r²SCAN+rVV10 predicts that Cs$_{5}$AuAs$_{2}$ (R$\bar{3}$m) has a density of 5.42 g/cm³, an energy above competing phases of -27 meV/atom and a cohesive energy of 2.30 eV/atom.

r2SCAN meta-GGA predicts that YbTaB$_{2}$ (Amm2) has a formation energy of -0.4 eV/atom.

G0W0@r²SCAN predicts that rock-salt SrSe (Fm-3m) has a theoretical excess of the least direct gap over the band gap by G0W0, before the exciton of 0.60 eV.

r²SCAN+rVV10 gives thorium selenite (C2/m) a formation energy of -1.9 eV/atom.

r²SCAN+U predicts that CoCl2 (P42/nmc) has a theoretical band gap of 3.3 eV. In the lab, CoCl2 (R-3m) shows an optical gap of 3.35 eV (single crystal, charge-transfer absorption edge).

r2SCAN meta-GGA predicts that Ni$_{2}$TeO$_{6}$ (P312) has a density of 6.20 g/cm³, an energy above competing phases of 17 meV/atom and a cohesive energy of 4.21 eV/atom.

an independent-particle absorption spectrum (r²SCAN+rVV10, shifted to HSE06's gap) predicts that Ag3NbSe4 (P-43m) (gap: HSE06, wavelength: 589, thickness: 500) has a theoretical height of the onset of absorption above the band gap of 0.47 eV, a spread of the onset of absorption between polarisations of 0.00 eV, an absorption coefficient at 589 nm of 0.00 per μm, a limiting solar efficiency of a film 500 nm thick of 7.9 %, a refractive index at 589 nm of 2.77 and a birefringence at 589 nm of 0.000.

HSE06 hybrid DFT predicts that cubic perovskite cesium calcium fluoride has a theoretical least direct gap of 9.37 eV.

r²SCAN+U predicts that ZnMnF$_{4}$ (P2$_{1}$/c) has a theoretical band gap of 3.3 eV.

GGA-PBE predicts that CsLuOF$_{2}$ (P4/mmm) has a magnetic moment of 0.0 μB/atom.

an optimally tuned hybrid (PBE-based) gives α-aluminum phosphate a theoretical excess of the least direct gap over the band gap, by the optimally tuned hybrid of 0.09 eV, a tuned share of exact exchange at short range of 39.3 % and a spread of the Wannier function that it's tuned on of 1.23 Å².

HSE06 hybrid DFT gives corundum-type Mg$_{4}$Ta$_{2}$O$_{9}$ (P$\bar{3}$c1) a magnetic moment of 0.0 μB/atom.